Calculated properties

At the r²SCAN level, BaCuMnF6 (P-31c, no. 163) shows a net magnetic moment of 0.4 μB per atom. According to DFT-LDA, MoVS2Se2 (P3m1, no. 156) (+1.2% biaxial strain in the (0001) plane) has a net magnetic moment of 0.1 μB per atom. According to GGA-PBEsol, V3As2Se3 (P-62m, no. 189) (+4.5% shear strain between [0001] and [1-100]) (remark: not the ground state) has a net magnetic moment of 0.4 μB per atom. At the GGA-PBEsol level, BaCaCr2O6 (P4/mmm, no. 123) (spins alternating (001) planes) shows a net magnetic moment of 0.0 μB per atom. According to GGA-PBE, Fe3Ni3Cd2C2 (P4mm, no. 99) (remark: doubtful) has a net magnetic moment of 0.5 μB per atom. According to GGA-PBE, TiV2NbO8 (C2/m) (+2.4% biaxial strain in the (010) plane, other dimensions held) has a net magnetic moment of 0.2 μB per atom. At the r²SCAN level, Li2FeTe2 (P-4m2, no. 115) (spins alternating (100) planes) shows a net magnetic moment of 0.0 μB per atom. According to rev-vdW-DF2+U, TaV3O8 (Cmmm, no. 65) has a net magnetic moment of 0.3 μB per atom. At the DFT-LDA level, FeAg (R-3m) (-0.8% biaxial strain in the (10-10) plane) shows a net magnetic moment of 1.4 μB per atom. According to DFT-LDA, WVSe4 (Cmmm, no. 65) has a net magnetic moment of 0.1 μB per atom. At the r²SCAN level, CrTaTe4 (P2/m, no. 10) shows a net magnetic moment of 0.5 μB per atom. At the PBE+U level, double perovskite Gd2MnNiO6 shows a net magnetic moment of 1.9 μB per atom. Experiment gives Gd2MnNiO6 (P21/c) a saturation moment per atom of 1.89 μB (monoclinic double perovskite P21/n, ceramic, 2 K, SQUID-VSM isothermal magnetisation).